DFT results

Co4Ni2PtCu5 (Pmm2) by EAM (force field) => v_t (polycrystal) 2.402 km s⁻¹, Θ_D (elastic) 355.2 K
yttrium tantalate(100) surface (P2₁), film thickness 10.3 Å by RPBE => ionisation energy 6.39 eV
zinc-blende InSb (F-43m), (110) surface, 9.2 Å film by PET-OMAD-S (machine-learned potential) => specific surface energy 0.42 J/m^2
zinc-blende gallium antimonide(110) surface (F4̄3m), film thickness 6.6 Å by PBE => ionisation energy 4.59 eV; vs experimental value: ionisation energy = 4.76 eV (single crystal, (110) face, photoelectric threshold)
GeSn2N4 (P21/m), (010) surface, 8.3 Å film by HSE06 => calculated band gap E_g 1.11 eV
Ag1 H2 Li1 Pd1 (Cmcm) by TPSS => density of states N(E) averaged over approximately E_F ± 0.4 eV 0.113 states/eV per atom
Co3Cu (Pm-3m) by MACE-MPA-0 (machine-learned potential) => G_H 88.85 GPa, isotropic Young's modulus in the Voigt–Reuss–Hill (VRH) scheme 229.7 GPa, highest Gamma-point phonon wavenumber of the calculated cell 239.9 cm⁻¹, alloy formation energy referenced to the Fm3̄m phases of copper and cobalt 124.4 meV atom⁻¹, Poisson's ratio (Hill) 0.293, longitudinal wave speed c_L in a polycrystal 5.828 km s⁻¹
Al1 Ga5 N6 (P31m), V(Ga)⁰ (site 1 of 2), 36-atom supercell by LDA => net spin magnetisation per cell 2.936 μ_B, maximum local spin moment 0.234 μ_B
Ga5 In1 P6 (P3m1), Ge(Ga) (site 3 of 5), on 1 of 15 sublattice sites by r²SCAN => unit-cell parameter a 3.902 Å, unit-cell edge length c 19.32 Å, doped-site bond distance d_avg, averaged over the 4 nearest neighbours 2.416 Å, ΔV/V (per-atom volumes) 0.488 %
Na6O2BrI (P4/mmm) by PBE => unit-cell parameter a 4.675 Å, unit-cell edge length c 9.350 Å, crystal density 3.061 g/cm3, mean nearest-neighbour distance 2.520 Å, mean Br–neighbor distance (12 nearest neighbors) 3.274 Å
ordered InSe₀.₇₅S₀.₂₅ (P3m1), Liᵢ⁰, 32-atom supercell by PBE+D3(BJ) => largest host-atom relaxation distance 0.222 Å
Hf3 Se8 Sn1 (P3̄m1) by PBE+D3(BJ) => density of states N(E) averaged over approximately E_F ± 0.4 eV 0.173 states/eV per atom
InGaPAs (R3m), (11-20) surface, 4.1 Å film by PBE => ionisation energy 5.33 eV
Ni3 Sn1(100) surface (Pmmn), film thickness 4.2 Å by PBE => electron work function 4.74 eV
Cu1 Rh2 S4 (I4₁/amd), V(S)⁰, 28-atom supercell by PBEsol (remark: doubtful) => density of states N(E) averaged over approximately E_F ± 0.4 eV 0.450 states/eV per atom
L11 CoPt(112̄0) surface, film thickness 9.3 Å by LDA => density of states N(E) averaged over approximately E_F ± 0.2 eV 1.291 states/eV per atom, spin polarisation of the electronic states near the Fermi level -63.73 %, maximum local spin moment 1.988 μ_B
Al3 C3 Sc1 (P6₃/mmc) by HSEsol => calculated widest band gap in the vicinity of the Fermi level 0.697 eV, calculated energy separation between the highest filled and lowest empty states 0.697 eV
Mg1 O3 Zn2 (Pmm2) by r2SCAN+D3(BJ) => calculated widest band gap in the vicinity of the Fermi level 1.873 eV, calculated energy separation between the highest filled and lowest empty states 1.873 eV; vs experimental value: Mg1 O3 Zn2 (alloy, P63mc): band gap = 3.99 eV (film, optical transmission)
Bi1 Ge1 Sc1 Se2 Te2 (Pmm2) by PBE => average volume per atom 30.2 A^3/atom
Al2 Rh1 Ru1 (P4/mmm) by PBEsol => G_H 123.3 GPa, isotropic Young's modulus in the Voigt–Reuss–Hill (VRH) scheme 311.2 GPa, alloy formation enthalpy from the Pm3̄m parent compounds RhAl and RuAl -41.55 meV atom⁻¹, Poisson's ratio (Hill) 0.261, longitudinal wave speed c_L in a polycrystal 6.837 km s⁻¹, v_t (polycrystal) 3.887 km s⁻¹
Sc4O3Se2S (C2), (100) surface, 4.4 Å film by PBE => ionisation energy 5.41 eV
η-AuSn₄ (Ccce) by r²SCAN => average volume per atom 25.5 A^3/atom; vs experimental value: AuSn4 (Aea2): volume = 24.84 Å³/atom (diffraction)
YAuPb (F-43m) by PBEsol => average volume per atom 25.4 A^3/atom; vs experimental value: volume = 25.39 Å³/atom (diffraction)
NaLi2F3 (P21/m), Mg substituting for Na, 1 in 4 by PBE+D3(BJ) => calculated widest band gap in the vicinity of the Fermi level 6.446 eV, calculated energy separation between the highest filled and lowest empty states 0.000 eV
NiAs-type chromium antimonide(112̄0) surface, film thickness 5.9 Å by PBEsol => density of states N(E) averaged over approximately E_F ± 0.2 eV 0.603 states/eV per atom, spin polarisation of the electronic states near the Fermi level 42.86 %, maximum local spin moment 3.266 μ_B
TaMoSe4 (P-6m2), neutral Mo vacancy, 24-atom cell, from the pure elements by PBE (remark: doubtful: it includes the strain energy of another functional's geometry) => E_form 4.79 eV
tantalum disilicide, thin film exposing the (0001) face, ~11 Å thick by r2SCAN+SOC => density of states N(E) averaged over approximately E_F ± 0.2 eV 0.666 states/eV per atom
Ba2Bi2O2Se3 (C2/m), (010) surface, 4.2 Å film by PBE => electron affinity 2.39 eV
B19 TiPt(100) surface (Pmma), film thickness 11.6 Å by PBE => mean nearest-neighbour distance 2.699 Å, film thickness measured between the outermost atomic centers 9.273 Å, shortest interatomic distance 2.652 Å
tungsten diarsenide(100) surface (C2/m), film thickness 12.0 Å by WC (remark: doubtful: it includes the strain energy of another functional's geometry) => specific surface energy 1.41 J/m^2
ferroelectric LiTaO3 (R3c) by PBEsol => static relative permittivity 40.5; vs experimental value: static permittivity = 45 (single crystal)
TaNbMoSi6 (P2), neutral Nb-on-Si antisite (next to 1 Mo, 3 Nb, 9 Si and 1 Ta), 36-atom cell, from the pure elements by PBE => E_form 1.87 eV